Calculated properties

| compound | symmetry | system | theory | computed min. direct gap [eV] | measured |
|---|---|---|---|---|---|
| trigonal Rb4TiPtBr12 | P-3m1 | - | DFT-HSE06 | 2.446 | - |
| BaSrTi2O6 | Cm | +4.5% biaxial strain in the (001) plane, other dimensions held | DFT-PBE | 2.798 | BaSrTi2O6 (alloy, Pm-3m): smallest direct gap 3.96 eV (film, optical transmittance) |
| rhombohedral Li2GeWO6 | R-3 | (10-10) plane strained biaxially by +3.6% | DFT-r2SCAN | 3.085 | - |
| GeTe | - | 2D sheet | DFT-HSE06 | 1.165 | - |
| SnWO5 | Pm | -1.6% biaxial strain in the (001) plane | DFT-r2SCAN | 1.689 | - |
| alpha-Ga2O3 | - | (0001) plane strained biaxially by -1.5% | DFT-r2SCAN | 3.844 | unstrained Ga2O3 (corundum, R-3c): smallest direct gap 5.32 eV |
| TiGeSiO6 | P2 | -2% biaxial strain in the (001) plane | mBJ | 5.213 | - |
| monoclinic NaAgAl2S4 | C2/m | at p = 1 GPa | DFT (LDA) | 2.229 | - |